First-principles data

r2SCAN+U predicts that Mn5O8 (space group C2/m) has a magnetic moment per atom of 0.00 μB/atom.
r2SCAN predicts that CoFe4B2P (space group I4/mcm) has a magnetic moment per atom of 1.18 μB/atom. Experimentally, CoFe4B2P (alloy, tetragonal Cr5B3 type, I4/mcm) has a saturation moment per atom of 0.8387 μB (5 K, SQUID magnetometry).
PBEsol gives Bi4Ag3Ba2Li (space group P-4m2) a magnetic moment per atom of 0.00 μB/atom.
r2SCAN predicts that Hf6ScN (space group C2/c) has a magnetic moment per atom of 0.00 μB/atom.
r2SCAN+rVV10 gives ScInTe3 (space group R3c) a magnetic moment per atom of 0.00 μB/atom.
r2SCAN gives Zn3Pd13 (space group Amm2) a magnetic moment per atom of 0.00 μB/atom.
r2SCAN+rVV10 gives Ag3Cu7 (space group P4/mmm) a magnetic moment per atom of 0.00 μB/atom.
r2SCAN gives Fe2GdSi2 (space group I4/mmm) a magnetic moment per atom of 2.42 μB/atom.
r2SCAN+rVV10 predicts that Mo2Ta (space group Fd-3m) has a magnetic moment per atom of 0.00 μB/atom.
r2SCAN+rVV10 gives GaS2 (space group P-1) a magnetic moment per atom of 0.00 μB/atom.
r2SCANh gives barium metaniobate (BaNb2O6) (space group C2221) a magnetic moment per atom of 0.00 μB/atom.
r2SCAN predicts that Ga2Cu3Ba (space group Cmmm) has a magnetic moment per atom of 0.00 μB/atom.
HSE06 gives Cu3Mg2SbO6 (space group R-3c) a magnetic moment per atom of 0.00 μB/atom.
r2SCAN predicts that ordered In0.125Al0.875As (space group F-43m) has a magnetic moment per atom of 0.00 μB/atom.
r2SCAN gives YSr2SbO6 (space group Fm-3m) a magnetic moment per atom of 0.00 μB/atom.
r2SCAN+rVV10 gives vanadium antimonate (VSbO4) (space group Pbcn) a magnetic moment per atom of 0.00 μB/atom.
HSE06 gives La2B4O9 (space group P-1) a magnetic moment per atom of 0.00 μB/atom.
r2SCAN predicts that InAlSeS2 (space group Cc) has a magnetic moment per atom of 0.00 μB/atom.
r2SCAN+rVV10 gives NdSiSe3 (space group P21/c) (remark: 4f moments left out) a magnetic moment per atom of 0.00 μB/atom.
r2SCAN predicts that cobalt(II) sulfate (CoSO4) (space group Cmcm) has a magnetic moment per atom of 0.00 μB/atom.
r2SCAN+rVV10 predicts that SnTlY (space group I41/amd) has a magnetic moment per atom of 0.00 μB/atom.
r2SCAN+rVV10 predicts that indium(III) arsenide (InAs) (space group Pnnm) has a magnetic moment per atom of 0.00 μB/atom.
r2SCAN predicts that CaZn3O4 (space group Cm) has a magnetic moment per atom of 0.00 μB/atom.
r2SCAN predicts that TaZr2C2 (space group P-3m1) has a magnetic moment per atom of 0.00 μB/atom.
r2SCAN predicts that Ti2Sr2BaO7 (space group I4/mmm) has a magnetic moment per atom of 0.00 μB/atom.
r2SCAN+rVV10 predicts that Pr3KSe4 (space group P63/mmc) (remark: 4f moments left out) has a magnetic moment per atom of 0.00 μB/atom.
r2SCAN+rVV10 predicts that Hg3MoO6 (space group P-1) has a magnetic moment per atom of 0.00 μB/atom.
r2SCAN+U gives barium cuprate (BaCuO2) (space group Cmcm) a magnetic moment per atom of 0.00 μB/atom.
r2SCAN+rVV10 gives Sc3AsTe (space group P21/m) (remark: the magnetic order is undecided) a magnetic moment per atom of 0.00 μB/atom.
r2SCAN+U gives Cu3SiO4 (space group Cccm) a magnetic moment per atom of 0.00 μB/atom.
r2SCAN+rVV10 gives Bi2CuO4 (space group P4/ncc) a magnetic moment per atom of 0.00 μB/atom.
r2SCAN+rVV10 predicts that InMg2AgTe4 (space group Pmn21) has a magnetic moment per atom of 0.00 μB/atom.